DFT results

Task: estimate the PET-MAD-S 1.6 (machine-learned potential) result for InGaO$_{3}$ [R-3] (+2.4% biaxial strain in the (0001) plane).
Answer: energy relative to the unstrained cell 15.30 meV/atom and mean in-plane stress, positive in tension 8.965 GPa

Task: estimate the PW91 result for MoPI [P-6m2] (at 1.5 GPa).
Answer: density of states within about 0.2 eV of the Fermi level 0.639 states/eV per atom

Q: What does PET-OMat-S (machine-learned potential) give for CoSi$_{2}$ [P6/mmm]?
A: The formation energy is 0.31 eV/atom.
Experiment gives CoSi2 (Fm-3m) a formation enthalpy of -24.6 kcal/mol (298 K).

Q: What does GGA-PBEsol give for wurtzite AlN [P63mc]?
A: The hole mass (harmonic mean over directions) is 0.656 m_e.

Q: What does GGA-PBEsol give for In7AlP7As [Pm]?
A: The volume is 25.0 Å³/atom.

Task: estimate the revPBE result for rutile TiO$_{2}$ [P4$_{2}$/mnm] (-1% biaxial strain in the (001) plane).
Answer: lowest optical phonon at the zone centre (negative if imaginary) -125.3 cm⁻¹, mean electronic relative permittivity 7.881 and long-wavelength refractive index (mean over directions) 2.807
In the lab, unstrained TiO2 (rutile, P42/mnm) shows an electronic permittivity of 7.37 (weighted mean over directions) and a refractive index of 2.71 (pigment).

Q: What does r2SCAN0 give for SbScSe$_{2}$Te [R3m]?
A: The calculated smallest direct gap is 1.339 eV.

Task: estimate the PBE+D3(BJ) result for MoReSe$_{4}$ [P-6m2].
Answer: density 8.566 g/cm³, mean distance to the nearest neighbour 2.525 Å, lattice constant a 3.257 Å, lattice constant c 12.62 Å and mean distance from the Se site to its 3 nearest neighbours 2.525 Å

Task: estimate the GGA-PBEsol result for La$_{2}$ZnSnO$_{6}$ [P4/mmm].
Answer: lattice constant a 3.981 Å, lattice constant c 8.111 Å, density 7.208 g/cm³ and mean distance to the nearest neighbour 2.128 Å

Q: What does PET-OMat-S (machine-learned potential) give for PbZrO$_{3}$ [Amm2] (-1.5% uniaxial strain along [010])?
A: The lowest optical phonon at the zone centre (negative if imaginary) is -68.11 cm⁻¹.

Task: estimate the PET-OMat-S (machine-learned potential) result for wurtzite ZnS [P6$_{3}$mc].
Answer: volume 20.2 Å³/atom
In the lab, it shows a volume of 19.81 Å³/atom (diffraction).

Q: What does DFT-LDA give for AuAg$_{2}$Cu$_{2}$In$_{7}$ [P2] (at 4 GPa)?
A: The density of states within about 0.4 eV of the Fermi level is 0.349 states/eV per atom.

Q: What does GGA-PBE give for Ta$_{5}$Ge$_{3}$ [I4/mcm] (-0.5% uniaxial strain along [110])?
A: The lattice constant a is 6.653 Å, the lattice constant c is 12.12 Å, the density is 13.90 g/cm³, the mean distance to the nearest neighbour is 2.645 Å, the shortest distance from Ge to its first shell of neighbours is 2.565 Å and the longest distance from Ge to its first shell of neighbours is 3.030 Å.
Experiment gives unstrained Ta5Ge3 (α, tetragonal, I4/mcm) a = 6.6, c = 12.01 Å.

Task: estimate the PET-OMat-S+D3(BJ) (machine-learned potential) result for HfZr$_{2}$TiO$_{8}$ [Pm] (-1.5% biaxial strain in the (100) plane).
Answer: energy relative to the unstrained cell 5.785 meV/atom and mean in-plane stress, positive in tension -5.617 GPa

Task: estimate the GFN1-xTB (tight binding) result for a 2D slab of W$_{2}$S$_{3}$Se (+3% uniaxial strain along a shortest lattice vector, other dimensions held).
Answer: calculated smallest direct gap 1.897 eV

Task: estimate the revPBE result for La$_{6}$AlSn [P4/mmm].
Answer: calculated band gap 0.00 eV

Task: estimate the PBE0@PBE result for SrAl$_{2}$ZrO$_{6}$ [Imm2] (at 1.5 GPa).
Answer: calculated band gap 6.19 eV

Q: What does revPBE give for Mo$_{2}$RhNiAl$_{4}$ [R-3m]?
A: The density of states within about 0.2 eV of the Fermi level is 1.126 states/eV per atom.

Task: estimate the GGA-PBE result for Ta$_{3}$Nb$_{2}$C$_{5}$ [C2/m] (+1.2% biaxial strain in the (001) plane).
Answer: density of states within about 0.2 eV of the Fermi level 0.342 states/eV per atom, energy relative to the unstrained cell 6.632 meV/atom and mean in-plane stress, positive in tension 7.832 GPa

Q: What does BLYP give for ZrTiSi$_{2}$ [Cmmm] (remark: doubtful: it relaxed to a cell whose proportions differ from the given one's by over 8%)?
A: The density of states within about 0.2 eV of the Fermi level is 0.554 states/eV per atom.

Q: What does CHGNet 0.3.0 (machine-learned potential) give for Al$_{2}$AsSb [R3m] (+2% biaxial strain in the (11-20) plane)?
A: The volume is 26.5 Å³/atom.

Task: estimate the GGA-PBEsol result for WV$_{3}$Si$_{2}$Ge$_{2}$ [Pm].
Answer: density of states within about 0.2 eV of the Fermi level 0.659 states/eV per atom

Task: estimate the GGA-PBE result for rubidium-intercalated graphite (RbC$_{8}$) (at 16 GPa) (remark: doubtful).
Answer: density of states within about 0.4 eV of the Fermi level 0.166 states/eV per atom

Task: estimate the GGA-PBEsol result for Pb$_{2}$TiSnO$_{6}$ [Pmm2] (-0.75% biaxial strain in the (001) plane).
Answer: calculated smallest direct gap 2.147 eV

Q: What does GGA-PBE give for TaSiC$_{2}$ [P3m1]?
A: The bulk modulus is 203 GPa.

Task: estimate the GGA-PBEsol result for PtPb$_{4}$ [Ccce] (on the lattice of PtSn4).
Answer: density of states within about 0.2 eV of the Fermi level 0.377 states/eV per atom

Task: estimate the PET-OMat-S (machine-learned potential) result for LiAc$_{4}$HgGe$_{2}$ [R-3m].
Answer: volume 31.1 Å³/atom

Task: estimate the GGA-PBEsol result for Co$_{2}$ZnO$_{3}$ [C2/m] (spins ferromagnetic) (remark: doubtful: it includes the strain energy of another functional's geometry).
Answer: formation energy -0.78 eV/atom

Q: What does DFT-LDA give for Ba$_{2}$SiVS$_{6}$ [P-3m1] (remark: doubtful)?
A: The spin polarisation near the Fermi level is 85.46 % and the largest spin moment on one atom is 0.918 μB.

Q: What does LAK give for SnGe$_{2}$Se$_{3}$ [Cm] (+4.5% shear strain between [001] and [010])?
A: The calculated band gap is 0.32 eV.

Q: What does GGA-PBE give for Pb2Sn2S2TeSe [Pmm2] (+1% biaxial strain in the (001) plane)?
A: The volume is 30.4 Å³/atom.

Q: What does DFT-LDA give for a sheet of LuNbSe6 (remark: doubtful)?
A: The work function is 5.67 eV.